Computed values

Task: estimate the HISS result for BaCuGe3 [I4mm].
Answer: volume 21.1 Å³ per atom

Q: What does HSE give for Sc2NiAs [Amm2, no. 38] (biaxially strained by -1% in the (001) plane)?
A: The volume is 17.4 Å³ per atom.

In the lab, TiAu (Pm-3m) shows a volume of 17.23 Å³/atom (diffraction).
Q: What does PET-OMat-S (machine-learned potential) give for B11 TiAu [P4/nmm, no. 129]?
A: The volume is 17.1 Å³ per atom.

In the lab, NbSe2 (P-6m2) at ambient pressure shows a volume of 22.24 Å³/atom (diffraction).
Task: estimate the rVV10 result for 1T-NbSe2 (external pressure of 8 GPa).
Answer: volume 20.0 Å³ per atom

Task: estimate the GGA-PBEsol result for Au2As [Fm-3m, no. 225].
Answer: volume 19.7 Å³ per atom

Task: estimate the GGA-PBEsol result for WRuIr2 [Amm2, no. 38].
Answer: volume 14.1 Å³ per atom

Task: estimate the SG4 result for MgCdCuInSe4 [Cm, no. 8].
Answer: volume 25.5 Å³ per atom

Q: What does GGA-PBEsol give for ScAgSe2 [P-421m]?
A: The volume is 21.0 Å³ per atom.

Task: estimate the r²SCAN result for MgAgGaTe3 [Cm, no. 8].
Answer: volume 31.8 Å³ per atom

Measurements on NaSrAs (P-62m) find a volume of 27.04 Å³/atom (diffraction).
Q: What does PET-OMat-S+D3(BJ) (machine-learned potential) give for NaSrAs [F-43m]?
A: The volume is 30.2 Å³ per atom.

Task: estimate the GGA-PBEsol result for MgCdPd3Si [R3m, no. 160] (under uniaxial strain of -0.8% in the [1-100] direction).
Answer: volume 15.8 Å³ per atom

Task: estimate the PBEsol+D3(BJ) result for GaAl2P2As [I-4m2, no. 119] (biaxially strained by +4.5% in the (001) plane).
Answer: volume 21.6 Å³ per atom

Task: estimate the PET-OMAD-S (machine-learned potential) result for Al4CN2O [I-42m, no. 121].
Answer: volume 10.9 Å³ per atom

Q: What does rVV10 give for BiSbOS2 [P4/nmm, no. 129] (biaxially strained by -3% in the (001) plane)?
A: The volume is 21.1 Å³ per atom.

Q: What does HSE give for TiNbGaC [P-3m1, no. 164]?
A: The volume is 13.9 Å³ per atom.

Q: What does HSE give for SrZnSi [P63/mmc, no. 194]?
A: The volume is 24.1 Å³ per atom.